{"compound": "(011)-oriented Mn8Ca7Si17O48 surface", "space_group": "P1, no. 1", "method": "r2SCAN+U", "remark": "perhaps lowered by a distortion", "specific surface energy [J m⁻²]": 1.1}
{"compound": "Al2CS", "space_group": "P-3m1, no. 164", "method": "r2SCAN+rVV10", "formation energy from the elements [eV atom⁻¹]": -0.7}
{"compound": "Mn2AsTe", "space_group": "Pna2_1, no. 33", "method": "r²SCAN", "V/N [Å3/atom]": 27}
{"compound": "BiAu3Pt2Pd4", "space_group": "P4mm, no. 99", "method": "r2SCAN+rVV10", "remark": "the magnetic order is undecided", "largest atomic magnetic moment [μB]": 0.25, "saturation magnetization [T]": 0.03, "magnitude of the spin polarization at the Fermi level [%]": 22, "energy gain of the FM state over the most stable alternative spin configuration [meV per magnetic atom]": 0.0}
{"compound": "Cu5Li2Na3O6F2", "space_group": "P2_1/m, no. 11", "method": "r²SCAN", "formation energy from the elements [eV atom⁻¹]": -1.5}
{"compound": "Al2Au2Dy", "space_group": "P4/nmm, no. 129", "method": "r²SCAN", "D_calc [g/cm³]": 10.47, "E_hull (compound itself excluded from the hull) [meV/atom]": -23, "density of states at the Fermi energy [per eV per atom]": 0.40}
{"compound": "PtCo2Mn2Sb2", "space_group": "P-4m2, no. 115", "method": "r²SCAN", "net magnetic moment μ [μB/atom]": 1.5}
{"compound": "Tm2BaSe4", "space_group": "Pnma, no. 62", "method": "r2SCAN+rVV10", "shear modulus [GPa]": 33, "elastic modulus (E) [GPa]": 84}
{"compound": "Ga2Pt3GeSi3", "space_group": "Pcca, no. 54", "method": "r²SCAN", "net magnetic moment μ [μB/atom]": 0.0}
{"compound": "PtPd3B2", "space_group": "Pm, no. 6", "method": "r²SCAN", "V/N [Å3/atom]": 13}
{"compound": "NbZrBaRbO6", "space_group": "F-43m, no. 216", "method": "LDA", "calculated direct band gap [eV]": 2.31}
{"compound": "WPt3", "space_group": "Cm", "method": "r²SCAN", "shear modulus [GPa]": 125, "elastic modulus (E) [GPa]": 330}
{"compound": "(103)-oriented AcSr4AsSe4 surface", "space_group": "P2_1/m, no. 11", "method": "r2SCAN+rVV10", "ionization potential [eV]": 3.5}
{"compound": "cesium monoantimonide", "space_group": "P2_12_12_1, no. 19", "observed": "volume = 46.16 Å³/atom (diffraction)", "method": "r2SCAN+rVV10", "V/N [Å3/atom]": 46}
{"compound": "GaAl3N4", "space_group": "Cm", "observed": "GaAl3N4 (alloy, P63mc): band gap = 5.2 eV (film, doped, 295 K, photoluminescence)", "method": "HSE", "calculated direct band gap [eV]": 4.92}
{"compound": "Na6Nb5MoOF35", "space_group": "P1", "method": "optB86b-vdW", "calculated electronic band gap [eV]": 3.7}
{"compound": "(001)-oriented La3KTe4 surface", "space_group": "I4/mmm, no. 139", "method": "r2SCAN+rVV10", "specific surface energy [J m⁻²]": 0.5}
{"compound": "Sr3Ca3Mn5TiO18", "space_group": "I-4", "method": "r2SCAN+U", "formation energy from the elements [eV atom⁻¹]": -2.7}
{"compound": "calcium fluorosilicate", "space_group": "P-1, no. 2", "observed": "CaSiF6 (tetragonal): density = 2.662 g/cm³", "method": "r²SCAN", "D_calc [g/cm³]": 3.34, "E_coh [eV atom⁻¹]": 5.25}
{"compound": "(001)-oriented Ga2Ru2Ti surface", "space_group": "I4/mmm, no. 139", "method": "r²SCAN", "specific surface energy [J m⁻²]": 1.3}
{"compound": "Cr2SbO6", "space_group": "P42/mnm", "method": "r²SCAN", "shear modulus [GPa]": 117, "elastic modulus (E) [GPa]": 301}
{"compound": "Sn2BeMgP4", "space_group": "I-4, no. 82", "method": "HSE", "calculated direct band gap [eV]": 1.94}
{"compound": "Sn2AsTe", "space_group": "R-3m, no. 166", "method": "r2SCAN+rVV10", "D_calc [g/cm³]": 6.45, "E_hull (compound itself excluded from the hull) [meV/atom]": 28, "E_coh [eV atom⁻¹]": 3.28, "density of states at the Fermi energy [per eV per atom]": 0.34}
{"compound": "NbTi3C2N2", "space_group": "R-3m, no. 166", "method": "r²SCAN", "shear modulus [GPa]": 203, "elastic modulus (E) [GPa]": 494}
{"compound": "Ba3CoC3N3", "space_group": "P6_3/m, no. 176", "method": "HSE", "calculated direct band gap [eV]": 1.75}
{"compound": "Zr8BiTe15", "space_group": "C2/m, no. 12", "method": "r²SCAN", "V/N [Å3/atom]": 32}
{"compound": "Na2Ni2N", "space_group": "P4/mmm", "method": "r²SCAN", "V/N [Å3/atom]": 13}
{"compound": "Zn3K3As2P", "space_group": "Cmcm, no. 63", "method": "HSE", "calculated electronic band gap [eV]": 1.4}
{"compound": "LiNbO3-type magnesium metatitanate", "space_group": "R3c, no. 161", "observed": "MgTiO3 (R-3): formation enthalpy = -1571.8 kJ/mol (298 K)", "method": "GGA-PBEsol", "formation energy from the elements [eV atom⁻¹]": -3.0}
{"compound": "Mg2PbO4", "space_group": "Pnma, no. 62", "method": "HSE", "calculated electronic band gap [eV]": 2.2}
{"compound": "(C16H17ONSe)(C16H17O2N)", "space_group": "P1", "method": "G0W0 with spin-orbit coupling", "calculated electronic band gap [eV]": 4.6}
{"compound": "MoTi5N6", "space_group": "P4/mmm, no. 123", "method": "r²SCAN", "bulk elastic modulus [GPa]": 295}